Crystal & Space group & System & Functional & Result & measured \\
\hline
ScNbO4 & P-4m2 & at 6 GPa & DFT (PBE) & theoretical band gap 1.88 eV & ScNbO4 (monoclinic wolframite-type, P2/c) at ambient pressure: band gap = 4.8 eV (powder, UV-vis diffuse reflectance) \\
IrPtSi & F4̄3m & constrained to the PtNiSi lattice & DFT (PBE) & average nearest-neighbor distance 2.404 Å; ⟨dNN⟩ (Ir site, 4-fold coordination) 2.404 Å & - \\